DFT results

At the SevenNet-l3i5 (machine-learned potential) level, Sn<sub>4</sub>CdS<sub>5</sub> (space group I4/mmm, no. 139) shows a formation energy from the elements of -0.4 eV/atom. According to revPBE, PdFe<sub>3</sub> (space group P-6m2, no. 187) (remark: doubtful: it includes the strain energy of another functional's geometry) has a formation energy from the elements of 0.3 eV/atom. At the DFT (PBE) level, NbTi<sub>2</sub>Hf<sub>3</sub>N<sub>6</sub> (space group Amm2, no. 38) shows a formation energy from the elements of -1.6 eV/atom. According to DFT (PBEsol), Co3NiSi8 (space group Cmmm) has a formation energy from the elements of -0.6 eV/atom. According to PET-OMAD-S (machine-learned potential), Ga3NSb2 (space group Immm) (remark: doubtful: it includes the strain energy of another functional's geometry) has a formation energy from the elements of 0.1 eV/atom. According to RPBE, SnSi2Ge3 (space group Cm) (Cm order with 44% unlike pairs) has a formation energy from the elements of 0.1 eV/atom. At the AM05 level, Zr2CoAuIn (space group Cmmm) (remark: doubtful: it includes the strain energy of another functional's geometry) shows a formation energy from the elements of -0.5 eV/atom. At the DFT (PBE) level, Hf<sub>2</sub>Si<sub>3</sub>C<sub>5</sub> (space group R3m, no. 160) shows a formation energy from the elements of -0.1 eV/atom. According to DFT-LDA, SnVS<sub>4</sub> (space group P2/m, no. 10) (remark: doubtful: it includes the strain energy of another functional's geometry) has a formation energy from the elements of -0.7 eV/atom. At the DFT (PBEsol) level, NbSSe (space group P-6m2, no. 187) (remark: doubtful: it includes the strain energy of another functional's geometry) shows a formation energy from the elements of -1.0 eV/atom. At the DFT (PBEsol) level, Nb2Ir3Co3 (space group P-4m2) shows a formation energy from the elements of -0.4 eV/atom. At the SCAN level, CrPbSi (space group C2, no. 5) (remark: doubtful: it includes the strain energy of another functional's geometry) shows a formation energy from the elements of 0.3 eV/atom. According to r2SCAN meta-GGA, Ta<sub>2</sub>CSi (space group Pmc2<sub>1</sub>, no. 26) has a formation energy from the elements of -0.2 eV/atom. According to MS2, PtZrHfP (space group P2<sub>1</sub>/m, no. 11) (remark: doubtful: it includes the strain energy of another functional's geometry) has a formation energy from the elements of -1.1 eV/atom. At the DFT (PBEsol) level, Au<sub>4</sub>Co (space group P-1, no. 2) shows a formation energy from the elements of 0.2 eV/atom. At the PET-OMat-S (machine-learned potential) level, ZnCaNI (space group R3m, no. 160) shows a formation energy from the elements of -0.6 eV/atom. According to r2SCAN meta-GGA, WMoN2 (space group Cm) has a formation energy from the elements of -0.4 eV/atom. According to PET-OMat-S (machine-learned potential), Na2PdI6 (space group Fm-3m) has a formation energy from the elements of -0.7 eV/atom. At the DFT (PBE) level, NbZr<sub>2</sub>HfO<sub>8</sub> (space group P-4m2, no. 115) (remark: doubtful: it includes the strain energy of another functional's geometry) shows a formation energy from the elements of -3.1 eV/atom. At the DFT-LDA level, CaRb<sub>2</sub>H<sub>2</sub>Cl<sub>2</sub> (space group P4/mmm, no. 123) shows a formation energy from the elements of -1.4 eV/atom. According to DFT (PBE), ordered PdGe<sub>0.25</sub>Si<sub>0.75</sub> (space group R3, no. 146) has a formation energy from the elements of -0.4 eV/atom. According to DFT-LDA, NbAlBa<sub>2</sub>O<sub>6</sub> (space group P4/mmm, no. 123) (remark: doubtful: it includes the strain energy of another functional's geometry) has a formation energy from the elements of -3.3 eV/atom. According to DFT (PBE), BiMg<sub>2</sub>Cl (space group R3m, no. 160) has a formation energy from the elements of -0.6 eV/atom. According to DFT (PBEsol), In<sub>3</sub>Zn<sub>2</sub>RhCe (space group P-4m2, no. 115) has a formation energy from the elements of -0.3 eV/atom. According to r2SCAN meta-GGA, Ba2ZrSnO6 (space group P4/mmm) has a formation energy from the elements of -3.1 eV/atom. According to PBE+rVV10L, kesterite SnZnCu<sub>2</sub>S<sub>4</sub> (remark: doubtful: it includes the strain energy of another functional's geometry) has a formation energy from the elements of -0.5 eV/atom. Experimentally, it has a formation enthalpy of -467.6 kJ/mol, or -0.6058 eV/atom. According to WC, W<sub>4</sub>GeC<sub>3</sub> (space group P-43m, no. 215) (remark: doubtful: it includes the strain energy of another functional's geometry) has a formation energy from the elements of 0.5 eV/atom. According to SevenNet-0+D3(BJ) (machine-learned potential), GaInY<sub>2</sub>O<sub>6</sub> (space group P-6m2, no. 187) has a formation energy from the elements of -2.7 eV/atom. At the PET-OMat-S (machine-learned potential) level, NiCoFe<sub>2</sub> (space group P-6m2, no. 187) shows a formation energy from the elements of 0.0 eV/atom. According to DFT (PBE), SnZn<sub>2</sub>GeO<sub>6</sub> (space group R3, no. 146) has a formation energy from the elements of -1.5 eV/atom. At the DFT (PBE) level, LaYTi2O6 (space group P4/mmm) shows a formation energy from the elements of -3.1 eV/atom. According to DFT (PBEsol), GaAlO3 (space group R3) (remark: doubtful: it includes the strain energy of another functional's geometry) has a formation energy from the elements of -2.5 eV/atom.